Computed values

BaHg$_2$SnSe$_4$ (space group I222, No. 23); PET-OMat-S (machine-learned potential); bulk modulus B: 30 GPa
Ga5Al3Se8 (space group P3m1); PBE+D3(BJ); bulk modulus B: 31 GPa
ThSn$_2$O$_6$ (space group P$\bar{3}$1m, No. 162); SevenNet-0 (machine-learned potential); bulk modulus B: 150 GPa
MnFe$_2$Ni$_9$ (space group P$\bar{3}$m1, No. 164); SevenNet-l3i5 (machine-learned potential); bulk modulus B: 187 GPa
InS (space group Fm-3m); DFT (PBE); bulk modulus B: 58 GPa
La$_2$AgZn (space group P4/mmm, No. 123); PET-OMat-S (machine-learned potential); bulk modulus B: 45 GPa
L12 Ni$_3$Fe (space group Pm$\bar{3}$m, No. 221); DFT (PBE); bulk modulus B: 199 GPa
CaB$_6$ (space group Pm$\bar{3}$m, No. 221); AM05; bulk modulus B: 152 GPa; vs measured: bulk modulus 170 GPa (powder, synchrotron XRD in a diamond anvil cell at room temperature)
HfCrN$_2$ (space group P4/mmm, No. 123); MACE-MPA-0 (machine-learned potential); bulk modulus B: 223 GPa
Mg$_2$HgSeTe$_2$ (space group I$\bar{4}$m2, No. 119); DFT (PBEsol); bulk modulus B: 41 GPa
Al$_3$P$_2$As (space group P$\bar{3}$m1, No. 164); DFT (PBEsol); bulk modulus B: 101 GPa
FeAsI (space group Pmn2$_1$, No. 31); SevenNet-0 (machine-learned potential); bulk modulus B: 117 GPa
Cd$_7$S$_6$Se (space group R3m, No. 160); PET-OMAD-S (machine-learned potential); bulk modulus B: 59 GPa
simple cubic Bi (space group Pm$\bar{3}$m, No. 221); DFT (PBEsol); bulk modulus B: 54 GPa; vs measured: Bi (R-3m): bulk modulus 32.6 GPa
Ru3Pd2Ge2Si3 (space group Cmmm); DFT (PBEsol); bulk modulus B: 219 GPa
Cd2HgSeTe2 (space group I-4m2); DFT (r2SCAN); bulk modulus B: 44 GPa
Cs$_2$TeI$_6$ (space group Fm$\bar{3}$m, No. 225); MACE-MPA-0 (machine-learned potential); bulk modulus B: 8 GPa
Mg$_5$ZnS$_6$ (space group Cmmm, No. 65); MACE-MPA-0 (machine-learned potential); bulk modulus B: 72 GPa
vacancy-ordered double perovskite Cs$_2$SnBr$_6$; DFT (PBE); bulk modulus B: 8 GPa; vs measured: bulk modulus 11 GPa (powder, synchrotron X-ray diffraction to 20 GPa)
BiAl3O6 (space group R3); DFT (r2SCAN); bulk modulus B: 196 GPa
AuZn$_3$ (space group Pm$\bar{3}$m, No. 221); PW91; bulk modulus B: 137 GPa
TaSi$_4$C$_5$ (space group P3m1, No. 156); PET-MAD-S 1.6 (machine-learned potential); bulk modulus B: 207 GPa
GaBAs$_2$ (space group P$\bar{4}$m2, No. 115); PET-OMAD-S (machine-learned potential); bulk modulus B: 92 GPa
WZ InP; PET-MAD-S 1.6 (machine-learned potential); bulk modulus B: 65 GPa; vs measured: InP (cubic, F-43m): bulk modulus 71 GPa